Calculated properties

Q: What does Boltzmann transport at a constant relaxation time (r2SCAN's bands fitted to HSE06's, with spin-orbit coupling) give for Li3ScTi4Co2Ni3Ge5 (P1)?
A: The doping-optimized n-type power factor at 600 K for a 10 fs scattering time is 19.3 μW/(cm K²), the maximum n-type power factor along the best axis at 600 K (τ = 10 fs) is 36.4 μW/(cm K²), the (S²σ)_max for hole doping (CRTA, τ = 10 fs, T = 600 K) is 53.0 μW/(cm K²), the p-type PF_max (best axis, 600 K, τ = 10 fs) is 56.5 μW/(cm K²), the conductivity effective mass m*c at 600 K for an electron concentration of 10²¹ cm⁻³ is 2.07 m_e and the thermopower at 600 K for electron doping of 10²¹ cm⁻³ within the constant scattering time approximation is -119 μV K⁻¹.

Experiment gives NbO2 (I41/a) a density of 5.9 g/cm³ (X-ray). Experiment gives NbO2 (tetragonal, I41/a) a cohesive energy of 6.9272 eV per atom (0 K).
Q: What does r2SCAN+rVV10 give for NbO₂ (I4₁/amd, no. 141)?
A: The ρ_calc is 5.90 g/cm^3, the cohesive energy (E_coh) is 6.90 eV per atom and the D(EF) is 0.233 per eV per atom.

Task: estimate the r²SCAN result for Y₃MgN(211) (Pm3̄m, no. 221).
Answer: surface energy γ 1.34 J m-2

Q: What does HSE06 with spin-orbit coupling give for BiScO₃ (R3c, no. 161)?
A: The Eg^dir − Eg (HSE06+SOC) is 0.07 eV, the valley splitting energy at the top of the valence band with the HSE06 hybrid functional is 11 meV and the Rashba character of the spin texture around the conduction band minimum in HSE06 is 71 %.

As measured, Ba2ErCl7 (P21/c) has a volume of 27.70 Å³/atom (300 K, diffraction).
Task: estimate the r2SCAN+rVV10 result for Ba₂ErCl₇ (P2₁/c, no. 14).
Answer: mean atomic volume 27.3 Å³ per atom

As measured, NaGeNbO5 (P21/c) has a volume of 12.87 Å³/atom (diffraction).
Task: estimate the r2SCAN+rVV10 result for NaGeNbO₅ (P2₁/c, no. 14).
Answer: mean atomic volume 12.7 Å³ per atom

Task: estimate the r²SCAN result for B₆TeO₁₂ (R3̄, no. 148) (temperature: 300).
Answer: LTC in the direction of easiest heat flow at 300 K from the phonon Boltzmann equation at the r2SCAN level 4.90 W m-1 K-1, Tr(κL)/3 of the isotopically pure material at 300 K (BTE, r2SCAN functional) 4.84 W m-1 K-1, four-phonon contribution to the total scattering rate of heat-carrying phonons at 300 K (BTE, r2SCAN) 19.3 %, Λ50 at 300 K (phonon BTE, r2SCAN) 26.7 nm, κL along a at 300 K (BTE, r2SCAN) 4.73 W m-1 K-1 and κ_lat,b (300 K, BTE, r2SCAN) 4.73 W m-1 K-1

Task: estimate the HSE06 result for KNa3Ta4Si8O28 (P1).
Answer: theoretical min. direct gap 5.56 eV and theoretical Eg (with SOC) 5.44 eV

Task: estimate the Boltzmann equation in the hybrid HSE06 result for InGa₃As₄ (P4̄3m, no. 215) (temperature: 300).
Answer: Tr(κph)/3 at 300 K at the HSE06 level 25.3 W m-1 K-1, lowest principal lattice thermal conductivity (LTC) at 300 K from an HSE06 phonon BTE calculation 25.30 W m-1 K-1, lattice thermal conductivity anisotropy ratio κ_max/κ_min at 300 K (BTE, HSE06) 1.00, average fractional linewidth Γ/ω at T = 300 K from the HSE06 phonon BTE 0.62 % and fractional contribution of the wave-like channel to κph at T = 300 K (BTE, HSE06 force constants) 0.65 %

Q: What does r²SCAN give for the (102) surface of HfZrCu (I4mm)?
A: The surface energy γ is 2.01 J m-2.

Task: estimate the r²SCAN result for MgNb2N3 (P63/mmc).
Answer: ρ_calc 6.65 g/cm^3, signed distance to the hull of all other phases (positive above) 91 meV/atom, cohesive energy (E_coh) 6.11 eV per atom and D(EF) 0.37 per eV per atom

Q: What does r2SCANh give for CsRb₂Hf₃Ge₃TaO₁₆ (Cm, no. 8)?
A: The theoretical min. direct gap is 5.37 eV, the ρ_calc is 4.55 g/cm^3 and the signed distance to the hull of all other phases (positive above) is 37 meV/atom.